PET-OMAD-S (machine-learned potential) predicts that SrYAuSe3 in Cmcm has a cell volume per atom of 24.4 Å³/atom.

DFT-PBEsol predicts that VTi2Si2C5 in P3m1, no. 156 has a cell volume per atom of 11.5 Å³/atom.

DFT-r2SCAN gives Nb4Ta3Mo2 in P-3m1, no. 164 (P = 4 GPa) a cell volume per atom of 17.1 Å³/atom.

MACE-MPA-0 (machine-learned potential) gives Hf4C3N in Cmmm, no. 65 a cell volume per atom of 12.3 Å³/atom.

Experiment gives unstrained Ba3In2O6 (I4/mmm) a volume of 17.29 Å³/atom (diffraction). PET-OMAD-S (machine-learned potential) predicts that Ba3In2O6 in I4/mmm, no. 139 (under uniaxial strain of +0.75% in the [100] direction) has a cell volume per atom of 17.2 Å³/atom.

DFT-HSE06 predicts that Cu4ZnCdGe2S2Se6 in Cm, no. 8 (P = 4.5 GPa) has a cell volume per atom of 20.6 Å³/atom.

MACE-MPA-0 (machine-learned potential) gives Fe2Al3 in P-3m1 (remark: not the ground state) a cell volume per atom of 14.2 Å³/atom.

HSE12s+SOC predicts that Hf3Zr3PtNi in R3, no. 146 has a cell volume per atom of 19.6 Å³/atom.

DFT-PBEsol predicts that Sr2IrPtGa4 in Amm2, no. 38 has a cell volume per atom of 21.1 Å³/atom.

DFT-r2SCAN predicts that Th4N2As2SO in C222, no. 21 has a cell volume per atom of 21.4 Å³/atom.

BLYP+D3 predicts that SeOCl2 in P2_1/m, no. 11 has a cell volume per atom of 23.1 Å³/atom.

DFT-r2SCAN gives Zr2Hf2S7Se in Cm, no. 8 a cell volume per atom of 23.8 Å³/atom.

PET-OMat-S (machine-learned potential) gives Mg3Cu3As4 in P-43m, no. 215 a cell volume per atom of 20.3 Å³/atom.

SevenNet-0 (machine-learned potential) predicts that Rb2VI5Br in I4mm, no. 107 (remark: doubtful: it relaxed to a cell whose proportions differ from the given one's by over 8%) has a cell volume per atom of 42.6 Å³/atom.

DFT-r2SCAN gives GaAl4P5 in I-4m2, no. 119 a cell volume per atom of 20.4 Å³/atom.

DFT-HSE06 predicts that CdHgZn2Te4 in Pm, no. 6 (biaxial ε_∥ = +2.4%, (001) plane) has a cell volume per atom of 33.0 Å³/atom.

DFT-PBEsol gives CoPt5Zn4 in P4/mmm (+0.5% biaxial strain in the (001) plane) a cell volume per atom of 13.8 Å³/atom.

Measurements on unstrained AgAlSe2 (I-42d) find a volume of 23.83 Å³/atom (diffraction). DFT-HSE06 gives silver aluminium selenide (AgAlSe2) in P-4m2, no. 115 (biaxial ε_∥ = -3%, (001) plane) a cell volume per atom of 24.0 Å³/atom.

DFT-r2SCAN gives AgCuS2 in P2_1/c, no. 14 a cell volume per atom of 18.0 Å³/atom.

DFT-r2SCAN predicts that Ag2ZnGeS2Se2 in Fmm2 has a cell volume per atom of 23.1 Å³/atom.

DFT-r2SCAN gives KRbLa2O4 in P-6m2, no. 187 a cell volume per atom of 19.2 Å³/atom.

PET-OMAD-S (machine-learned potential) gives Ta2NbSiC4 in P3m1, no. 156 a cell volume per atom of 13.1 Å³/atom.

DFT-PBEsol predicts that La2Cu6Al in P-3m1 has a cell volume per atom of 16.9 Å³/atom.

PET-MAD-S 1.6 (machine-learned potential) predicts that In4BN4As in R3m, no. 160 (P = 1 GPa) has a cell volume per atom of 15.8 Å³/atom.